Calculated properties

We ran r2SCAN on BaMgF6 (C2/m) (remark: without LO-TO splitting) and found that its highest Γ-point phonon frequency is 547 1/cm.
When V2WO8 (Cm) is calculated with r2SCAN (remark: without LO-TO splitting), the highest Γ-point phonon frequency is 1018 1/cm.
When BaAg2SiSe2S2 (C2) is calculated with r²SCAN+rVV10 (remark: without LO-TO splitting), the highest Γ-point phonon frequency is 510 1/cm.
We ran r2SCAN on InNb2F11 (Ibam) (remark: has imaginary modes; without LO-TO splitting) and found that its highest Γ-point phonon frequency is 677 1/cm.
When BaIn2Se2S2 (Cccm) is calculated with r²SCAN+rVV10 (remark: without LO-TO splitting), the highest Γ-point phonon frequency is 342 1/cm.
When double perovskite strontium copper tellurate is calculated with r2SCAN (remark: without LO-TO splitting), the highest Γ-point phonon frequency is 711 1/cm. In the lab, it shows a highest zone-centre phonon of 750.6 cm⁻¹ (polycrystal, 295 K, Raman).
When SrSi7N10 (Pc) is calculated with r2SCAN (remark: without LO-TO splitting), the highest Γ-point phonon frequency is 1189 1/cm.
When CoAuS2 (R-3m) is calculated with r2SCAN (remark: without LO-TO splitting), the highest Γ-point phonon frequency is 439 1/cm.